Computed values

## Cd7Cu4Na in P4/mbm, #127, (2 1 1) slab
GGA-PBEsol results
surface energy per unit area: 0.77 J/m^2

## trigonal BaSi2 in P-3m1
r²SCAN+rVV10 results
average volume per atom: 25.2 A^3/atom
measured: volume = 25.20 Å³/atom (diffraction)

## Be4SeS3 in P-43m, #215
r²SCAN+rVV10 results
shear elastic modulus: 67 GPa
Young's modulus (Y): 162 GPa

## MoMn5O13 in P-3, #147
r²SCAN+U+rVV10 results
average volume per atom: 12.4 A^3/atom

## CuLiO2 in C2/m, #12, (1 0 -1) slab
r²SCAN+U+rVV10 results
ionization potential (IP): 6.51 eV

## IrTe2 in P-3m1, face: (0 0 1)
r²SCAN results
Wulff-averaged surface energy: 0.42 J/m^2
proportion of the equilibrium particle surface occupied by the dominant facet type: 49 %
equilibrium crystal shape (ECS) flatness: 2.86
elongation of the equilibrium crystal habit: 1
sphericity Ψ of the equilibrium particle shape: 0.76
E_form (5 nm NP): -0.205 eV atom⁻¹

## MoTaO4 in Pbcn, #60, (0 0 1) slab
r²SCAN results
ΔE_ads of undissociated H2 at the r²SCAN level: -0.38 eV

## Zr4CdAl3C5Bi2 in P-6m2, #187
r²SCAN results
ρ: 6.93 g/cm³
cohesive energy (E_coh): 5.72 eV atom⁻¹
DOS(EF): 0.186 per eV per atom

## SnCs3Te3 in C2/c, #15, (1 1 -1) slab
r²SCAN results
ionization potential (IP): 3.70 eV

## MnMgO3 in C2/m, #12
HSE06 results
average volume per atom: 10.4 A^3/atom

## VW2Ga2B4 in Immm
r²SCAN results
K0: 251 GPa

## NiSrO3 in P6322, #182
r²SCAN+U results
K0: 110 GPa